Computed values

Calculations on the neutral point defect Se_S in LiSeAsS (Pm, No. 6) (48 atoms/cell) with r2SCAN (remark: doubtful: a label or description may not fit the structure that was computed) yield a mean outward shift of the defect site's first shell of neighbours of 0.044 Å.

With N12-SX, we obtain for a (0 0 1) slab of Sr₄CaO₅ (I4/m, No. 87) (10.1 Å thick film) an electron affinity of 0.97 eV.

With r2SCAN, we obtain for a (1 1 0) slab of MgAgBi (F4̄3m, No. 216) (21.1 Å thick film) a work function of 4.09 eV.

With r2SCAN, we obtain for Hf2Nb2In (I4/mmm) a density of states within about 0.4 eV of the Fermi level of 0.841 states/eV per atom.

Calculations on the (001) surface of Pd6CuGa5 (P2/m) (6.1 Å film) with HSE06 yield a density of states within about 0.2 eV of the Fermi level of 0.364 states/eV per atom.

Calculations on the point defect Ni_Sn in A15 Nb₃Sn (Pm3̄n, No. 223) (substituted fraction x = 1/8) with HSE06 yield a substitution energy of 1.80 eV.

Calculations on the point defect C_N (site 1 of 2) in Sc₁₀Ge₄N₃ (I4/mmm, No. 139) (substituted fraction x = 1/6) with r2SCAN yield a density of states within about 0.4 eV of the Fermi level of 0.569 states/eV per atom.

Calculations on the point defect Pd_Pt in Pt₂In₃ (P3̄m1, No. 164) (substituted fraction x = 1/18) with r2SCAN yield a substitution energy of 0.09 eV.

Calculations on CoNiCuSi (F4̄3m, No. 216) with HISS yield a density of states within about 0.4 eV of the Fermi level of 0.269 states/eV per atom and a spin polarisation near the Fermi level of -13.12 %.

With r2SCAN, we obtain for the neutral point defect V_Mo in MoPd₅ (Cmmm, No. 65) (36 atoms/cell) a density of states within about 0.4 eV of the Fermi level of 0.919 states/eV per atom.

Calculations on the neutral point defect V_Pt in Pt₂Cu₃ (P4₂/m, No. 84) (40 atoms/cell) with r2SCAN+SOC yield a density of states within about 0.4 eV of the Fermi level of 0.577 states/eV per atom.

With r2SCAN, we obtain for the point defect Pb_In (site 1 of 2) in InGaAlSb₃ (P3m1, No. 156) (substituted fraction x = 1/6) (remark: doubtful) a substitution energy of 1.10 eV.

Calculations on the neutral point defect Hᵢ in BaSrMg₄ (F4̄3m, No. 216) (24-atom cell, μ_i = μ_i(pure element)) with optB88-vdW (remark: doubtful: it includes the strain energy of another functional's geometry) yield a formation energy of -0.44 eV.

With r2SCAN, we obtain for Cu₄Zn₂Sn₂SeS₃Te₄ (Cm, No. 8) a calculated band gap of 0.00 eV.

Calculations on a (112̄0) slab of ScAl₂Si₂ (P3̄m1, No. 164) (10.3 Å thick film) with PBEsol yield a density of states within about 0.2 eV of the Fermi level of 0.373 states/eV per atom.

With r2SCAN, we obtain for the (100) surface of Nb2CuSi2 (Immm) (7.3 Å film) a surface energy of 2.50 J/m².

With r2SCAN, we obtain for the (11-20) surface of SrMgZn2Ge2 (P-3m1) (4.3 Å film) a surface energy of 0.77 J/m².

With r2SCAN+SOC, we obtain for the (010) surface of ZnSnPSb (Cc) (8.4 Å film) (remark: doubtful: it includes the strain energy of another functional's geometry) a surface energy of 0.61 J/m².

With SevenNet-0 (machine-learned potential), we obtain for the point defect Si_P in Rb₂Mg₃GeP₄ (C222, No. 21) (substituted fraction x = 1/16) a substitution energy of 1.86 eV.

With LDA, we obtain for the point defect Nb_Sn in hexagonal Ti₃Sn (substituted fraction x = 1/6) (remark: doubtful: it includes the strain energy of another functional's geometry) a substitution energy of 2.12 eV.

With r2SCAN, we obtain for the (100) surface of Y2MnAsO8 (I-4m2) (3.5 Å film) an ionization potential of 6.04 eV.

With r2SCAN, we obtain for a (0 1 0) slab of ZrPt₆Zn₅ (Cmmm, No. 65) (6.0 Å thick film) a surface energy of 1.71 J/m².

Calculations on a (1 0 0) slab of WPtNi₂ (I4̄m2, No. 119) (7.3 Å thick film) with PBEsol yield a work function of 5.21 eV.

Calculations on the (11-20) surface of PdGaO2 (R-3m) (4.4 Å film) with PBEsol yield a work function of 4.41 eV.

With HSE06, we obtain for the point defect Sb_Si in LaCu₆Si₂ (P4/mmm, No. 123) (12.5% Sb-doped) a density of states within about 0.4 eV of the Fermi level of 0.305 states/eV per atom.

As measured, TiSnSb (Fddd) has a volume of 21.56 Å³/atom (diffraction). With r2SCAN+D3(BJ)-ATM, we obtain for TiSnSb (Fddd, No. 70) a volume of 21.5 Å³ per atom.

Calculations on the neutral point defect Pt_Rh in Rh₂PtSn (P4/mmm, No. 123) (32-atom cell, μ_i = μ_i(pure element)) with PBEsol yield a formation energy of -0.20 eV.

With mBEEF, we obtain for La₆CSb₂ (Fm3̄m, No. 225) a density of states within about 0.2 eV of the Fermi level of 1.221 states/eV per atom.

Calculations on La₂Pd₄ZnAl₃ (C222, No. 21) with HSE06 (remark: doubtful: it relaxed to a cell whose proportions differ from the given one's by over 8%) yield a density of states within about 0.4 eV of the Fermi level of 0.462 states/eV per atom.

Calculations on a (100)-cut slab of HfAgZn (thickness t ≈ 8 Å (ordered-cell indices), Au substitution at the outermost Ag sites) with optB86b-vdW yield a density of states within about 0.2 eV of the Fermi level of 0.838 states/eV per atom.

Calculations on RuNi (P3m1, No. 156) with optB88-vdW yield a density of states within about 0.4 eV of the Fermi level of 1.361 states/eV per atom.

With r2SCAN, we obtain for a (101̄0) slab of Hf₂Pd₃In (P3̄m1, No. 164) (8.0 Å thick film) a calculated band gap of 0.00 eV.